With r²SCAN, we obtain for Zn₂AlVN₄ [Pc] a ΔH_f of -0.86 eV/atom.
Calculations on CsZnI₃ [Cmc2₁] with r²SCAN+rVV10 yield a ΔH_f of -1.15 eV/atom.
With r²SCAN+rVV10, we obtain for Cs₅BiHfO₃ [P2₁/m] a ΔH_f of -1.86 eV/atom.
Calculations on CsPt₅PbTe₂ [Cmmm] with r²SCAN yield a ΔH_f of -0.38 eV/atom.
With HSE06+D3, we obtain for GeO2 [P63/mmc] a ΔH_f of -0.94 eV/atom. Experimentally, GeO2 (amorphous) has a formation enthalpy of -539.39 kJ/mol (298 K).
Calculations on Cd2(OH)F3·H2O [P1] with r²SCAN+rVV10 yield a ΔH_f of -1.70 eV/atom.
With r²SCAN+U, we obtain for CaCo3As8O16 [P2/m] a ΔH_f of -1.50 eV/atom.
With r²SCAN+rVV10, we obtain for ordered Zr₀.₅Ti₀.₅O₂ [P2/c] a ΔH_f of -3.52 eV/atom. Measurements on ZrTiO4 (alloy, Pbcn) find a formation enthalpy of -2024 kJ/mol (298.15 K, oxide-melt solution calorimetry).
Calculations on Ca2In2As2Te [P63/mmc] with r²SCAN+rVV10 yield a ΔH_f of -1.08 eV/atom.
Calculations on Sr₃LuGaO₆ [R-3c] with HSEsol yield a ΔH_f of -2.93 eV/atom.
Calculations on Cs₈(N₃)₇(OH) [Pmm2] with r²SCAN yield a ΔH_f of -0.29 eV/atom.
With HSEsol, we obtain for CsKLiCuTe₂ [P-4m2] a ΔH_f of -0.94 eV/atom.
With r²SCAN, we obtain for TiBe₂C₂ [P-3m1] a ΔH_f of -0.56 eV/atom.
Calculations on Mo6C5 [P63/mmc] with r²SCAN yield a ΔH_f of -0.10 eV/atom.
Calculations on LaZr₄(CN₂)₂N₅ [R3m] with r²SCAN yield a ΔH_f of -1.32 eV/atom.
With r²SCAN+rVV10, we obtain for Ra₂CdO₃ [Immm] a ΔH_f of -2.15 eV/atom.
With r²SCAN, we obtain for MnTi₂N₃ [I4/mmm] a ΔH_f of -1.48 eV/atom.
Calculations on BaNb₁₆V₉Cr₁₂Si₈ [P-6m2] with r²SCAN yield a ΔH_f of -0.25 eV/atom.
With r²SCAN, we obtain for Mg2PdO4 [Cm] a ΔH_f of -1.94 eV/atom.
With vdW-DF3-opt2, we obtain for AlGeTe [P-3m1] a ΔH_f of -0.27 eV/atom.
Calculations on Mo5ReAsTe7 [P1] with r²SCAN yield a ΔH_f of -0.23 eV/atom.
With r²SCAN, we obtain for Sc₂TaC₃ [P-3m1] a ΔH_f of -0.64 eV/atom.
Calculations on Li₂Sr₄(O₂)₅ [P2₁/c] with r²SCAN yield a ΔH_f of -1.93 eV/atom.
With HSE, we obtain for ZnGeN₂ [P-4m2] a ΔH_f of -0.20 eV/atom.